F2Rb (I4/mmm, no. 139) by PBE0 → atomic volume 22.4 A^3/atom
ClNa (Cmmm, no. 65) by r2SCAN → atomic volume 38.2 A^3/atom; vs measured: ClNa (Fm-3m): volume 22.43 Å³/atom (298 K, diffraction)
Au2K2SeTe (P-62m, no. 189) by PBE → atomic volume 32.5 A^3/atom
AgAs2CrK4 (Pmma, no. 51) by r²SCAN+rVV10 → atomic volume 29.3 A^3/atom
AuCs2NbSe4 (Fddd, no. 70) by PBE → atomic volume 36.9 A^3/atom
AsRhZr (Pnma, no. 62) by r2SCAN → atomic volume 16.5 A^3/atom
Co3NiS4 (C2, no. 5) by r2SCAN → atomic volume 17.4 A^3/atom
P2RbS7V (C2, no. 5) by r2SCAN → atomic volume 24.9 A^3/atom
Sb2AsS2 (C2/m) by PBE → atomic volume 25.7 A^3/atom; vs measured: volume 24.04 Å³/atom (diffraction)
BF5H3P (R3, no. 146) by r²SCAN+D4 → atomic volume 10.7 A^3/atom
AlO8Sb3 (C2, no. 5) by r²SCANh → atomic volume 12.7 A^3/atom
CsPb (Pm-3m, no. 221) by PBE → atomic volume 50.4 A^3/atom
Ac2O6Ra3 (P-3m1, no. 164) by r2SCAN → atomic volume 21.2 A^3/atom
CrGeO6Sb (P42nm, no. 102) by r²SCAN+U → atomic volume 10.3 A^3/atom
F6Na3Yb (R-3, no. 148) by r2SCAN → atomic volume 14.8 A^3/atom
AlReSi (I4mm, no. 107), no spin by r2SCAN → atomic volume 13.5 A^3/atom